First-principles data

GGA-PBEsol predicts that a Se_N center (site 1 of 7) in Al8N7P in Cm (1 in 14) has a calculated gap between filled and empty levels of 0.000 eV.
r2SCAN+rVV10 gives a Bi_Se center (next to 3 Zr) in HfZrS2Se2 in P2/m (1 in 8) (remark: doubtful) a substitution energy of 2.9 eV.
r2SCAN+D3(BJ)-ATM+SOC predicts that the (010) surface of Pd5Ag in Cmmm (11.7 Å film) (remark: doubtful: it includes the strain energy of another functional's geometry) has a surface energy of 2.0 J/m².
LAK predicts that La2Rh3AlSi4 in P-4m2 has a density of states within about 0.4 eV of the Fermi level of 0.522 states/eV per atom.
rev-vdW-DF2 gives La4PoTe3 in Pm-3m a density of states within about 0.4 eV of the Fermi level of 0.569 states/eV per atom, a highest zone-centre vibration of the computed cell of 144.1 cm⁻¹ and an energy of mixing from LaPo and LaTe in the Fm-3m structure of 6.149 meV/atom.
optB86b-vdW gives CuAlGe in F-43m a density of states within about 0.4 eV of the Fermi level of 0.264 states/eV per atom.
GGA-PBEsol gives Ca2HgSn in Fm-3m a volume of 27 Å³ per atom.
r2SCAN+SOC gives Al substituting for As in Sn2AsTe in R3m (1 in 7) (remark: doubtful: it includes the strain energy of another functional's geometry) a substitution energy of 0.8 eV.
rev-vdW-DF2 gives a 2D form of Hf4ZrSe10 in C2/m (2 layers) an electron affinity of 5.3 eV.
HSE predicts that a Pb_Li center in rubidium lithium molybdate in Cc (1 in 4) has a substitution energy of 4.4 eV.
PET-OMAD-S (machine-learned potential) predicts that the (101) surface of Mg2Pd in I4/mcm (6.3 Å film) has a surface energy of 1.0 J/m².
EV93 gives Pb2SSe (001) in I4_1/amd (9.0 Å film) an electron affinity of 2.9 eV.
AM05 predicts that Ba2Hf3O8 (110) in C2/m (5.7 Å film) has an ionization potential of 4.6 eV.
HSE03 gives Hg2ZnSeTe2 in Cm a calculated smallest direct gap of 0.292 eV.
PET-OMat-S (machine-learned potential) predicts that a neutral v_Te center (site 2 of 2) in La8Ge3AsTe4 in R-3m (32-atom cell, from the pure elements) has a defect formation energy of 3.7 eV.
PBEsol+DMFT gives FeGa in R-3m a largest lasting moment of a d shell in the paramagnet of 1.635 μB and a largest instantaneous moment of a d shell of 2.237 μB.
GGA-PBEsol predicts that In6CPN in P-1 has a density of states within about 0.4 eV of the Fermi level of 0.245 states/eV per atom and an energy of mixing from In6CN2 and In6CP2 in the C2/m structure of 26.24 meV/atom.
r²SCAN gives LiAuS2 (100) in C2/m (10.1 Å film) an ionization potential of 6.1 eV.
BLYP predicts that CaP4 (010) in P2_1/c (10.3 Å film) has an ionization potential of 4.3 eV.
TM gives Pt4PdCu4 in I4/mmm a density of states within about 0.2 eV of the Fermi level of 0.688 states/eV per atom.
r²SCAN predicts that a Ni_Co center in Fe2Co in I4/mmm (1 in 9) has a lattice constant a of 2.831 Å, a lattice constant c of 8.652 Å, a mean distance from the doped site to its 8 nearest neighbours of 2.465 Å and a change in volume per atom of 0.224 %.
r²SCAN predicts that the (001) surface of MgHf2O5 in Cmcm (10.4 Å film) has a mean distance to the nearest neighbour of 1.954 Å, a distance between the film's outermost nuclei of 9.300 Å and a shortest distance between two atoms of 1.831 Å.
DFT-LDA predicts that Nb3VTe8 in R-3m (remark: not the ground state) has a density of states within about 0.4 eV of the Fermi level of 0.675 states/eV per atom, a spin polarisation near the Fermi level of 4.11 % and a largest spin moment on one atom of 1.133 μB.
r2SCAN+SOC predicts that a Hf_Zr center (next to 8 In, 1 Mg and 3 Zr) in MgZr5In6 in P-1 (1 in 10) has a density of states within about 0.4 eV of the Fermi level of 0.543 states/eV per atom.
HSE gives Sr2Au2Sb (100) in Immm (11.4 Å film) a calculated band gap of 0.0 eV.
r²SCAN gives PtPd3Cu3 in R-3 a density of states within about 0.4 eV of the Fermi level of 0.877 states/eV per atom.
HSE gives a neutral v_Sb center (site 5 of 5) in Ga4Al2AsSb5 in P1 (36-atom cell, from the pure elements) (remark: doubtful: it includes the strain energy of another functional's geometry) a defect formation energy of 3.4 eV.
TM gives HoAu2 in I4/mmm a largest spin moment on one atom of 3.676 μB. Measurements on it find an ordered moment of 6.4 μB (for Ho, neutron powder diffraction).
HSE gives Rb4Au2O (010) in C2/m (4.3 Å film) a surface energy of 0.1 J/m².
r²SCAN predicts that the (11-20) surface of SrPdGa2 in R-3m (10.8 Å film) (remark: doubtful: it includes the strain energy of another functional's geometry) has a surface energy of 0.9 J/m².
r²SCAN predicts that InAlN2 in Pm has a lattice constant a of 7.864 Å, a lattice constant b of 3.297 Å, a lattice constant c of 7.930 Å and a β of the conventional cell of 93.56 °.
GGA-PBEsol predicts that Cs2TaI6 in Fm-3m has a bulk modulus of 12 GPa.